r2SCAN+U+rVV10 run on BiFeO3 [P4mm] finished: energy of formation = -1.53 eV per atom
r2SCAN run on GaIr2Ta2As [I-42d] finished: net moment = 0.00 μB per atom
r2SCAN run on Hf3S4 [P63/m], helium in an interstitial position (He_i) finished: binding energy of one added He atom = 0.00 eV, volume that one added He atom takes up = 0.3 Å³, change of the cell's net moment with one He atom added = 0.00 μB
r2SCAN run on Pb2HfSc2N2 [P-3m1], (0001) slab (remark: on (0001), next to Pb) finished: barrier to splitting gaseous H2 in r2SCAN = 1.52 eV, transition-state energy for splitting H2 in r2SCAN = 1.52 eV, energy of H2's fragments side by side in r2SCAN = 1.06 eV
HSEsol run on ReAlMgN4 [P4122] finished: energy of formation = -0.61 eV per atom
r2SCAN run on CoNdSi [P4/nmm], elements: metals finished: energy of the cheapest swap of two unlike atoms = 3.21 eV
r2SCAN run on NbTlO3 [P4mm] finished: bulk modulus = 62 GPa
r2SCAN+rVV10 run on KIrTe3 [P21/m] finished: shear modulus = 16 GPa, Young's modulus = 42 GPa
PBEsol run on NiBaC2 [I-4m2] finished: computed band gap = 0.34 eV
the study of a defect (r2SCAN, against HSE06's band edges) run on MgCu2Ba3Li2Ge2SiS12 [P1], phosphorus-on-sulfur substitution (P_S) finished: defect's formation energy in mid-gap, under the growth that favours it = 1.06 eV, peak energy of the acceptor's emission = 1.70 eV
r2SCAN run on Ru4Y3Si4 [I4/mmm] finished: volume = 17.9 Å³ per atom
r2SCAN+rVV10 run on Ga5Rh4K [P4/nmm] finished: bulk modulus = 33 GPa
r2SCAN run on TiCrC2 [P21/m] finished: shear modulus = 162 GPa, Young's modulus = 402 GPa
r2SCAN (on a learned potential's structures, which DFT didn't relax again where its forces were small, with any size correction from that potential's own relaxations) run on CrAl2La3O9 [C2], ion: O, by: vacancy, directions: 3 finished: migration barrier for O by vacancies in all three directions = 0.85 eV
r2SCAN run on Co2C [Pnnm] finished: density = 7.98 g/cm³, energy above competing phases = 251 meV/atom, cohesive energy = 5.44 eV/atom, states at Fermi level = 0.46 per eV per atom [measured: density 7.76 g/cm³]
r2SCAN run on NASICON Zr2Na4Si3O12 finished: hole self-trapping energy = 0.78 eV, depth of the self-trapped hole's level = 2.38 eV
r2SCAN run on In2Tl2PtPd3Ba2 [C2] finished: energy of formation = -0.62 eV per atom
r2SCAN run on Pt3W [C2/m] finished: density = 20.98 g/cm³, energy above competing phases = 28 meV/atom, cohesive energy = 6.53 eV/atom, states at Fermi level = 0.65 per eV per atom
r2SCAN run on Pd3Zr [P63/mmc] finished: density = 10.64 g/cm³, energy above competing phases = 19 meV/atom, cohesive energy = 5.32 eV/atom, states at Fermi level = 0.37 per eV per atom
r2SCAN run on Ta2C [P3m1] finished: volume = 13.8 Å³ per atom [measured: Ta2C (P-3m1): volume 13.77 Å³/atom (293 K, diffraction)]
r2SCAN run on Ni20Mg3Si6 [Fm-3m] finished: shear modulus = 59 GPa, Young's modulus = 159 GPa
r2SCAN for the defects, against the other code's G0W0 band edges run on Mg2OSe [Pmmn] finished: p-type doping limit above G0W0's valence-band top = 0.65 eV, n-type doping limit below G0W0's conduction-band bottom = 0.52 eV
r2SCAN+rVV10 run on ordered GaTe0.5Se0.5 [R3m] finished: density = 5.23 g/cm³, energy above competing phases = 33 meV/atom, cohesive energy = 3.33 eV/atom
r2SCAN run on Cs2InCrF6 [Fm-3m] finished: largest atomic moment = 2.42 μB, magnetisation = 0.00 T, lead of parallel spins over the best other order = -1 meV per magnetic atom
r2SCAN run on NiP3 [Im-3], (100) surface, no spin finished: work function = 5.25 eV
HSE06 run on LaNaTe2 [R-3m] finished: computed band gap = 2.01 eV
r2SCAN run on Ta2Pd2C [P-3m1] finished: volume = 14.5 Å³ per atom
HSE06 run on CuLa2LiO2Se2 [P-4m2] finished: computed band gap = 3.06 eV
r2SCAN run on GeSi2 [Imma] finished: shear modulus = 65 GPa, Young's modulus = 156 GPa
r2SCAN with independent particles and HSE06's gap, where absorption reaches 1 per μm run on Sn2GeO6 [P42/mnm], gap: HSE06, wavelength: 589, thickness: 500 (remark: 0.76 eV above the gap) finished: photon energy at which absorption reaches 1 per μm = 3.70 eV
r2SCAN run on Ti8O15 [C2/m], (1 0 -2) slab finished: work function = 4.28 eV
r2SCAN+rVV10 run on Bi6K5Te12 [R-3m] finished: volume = 36.1 Å³ per atom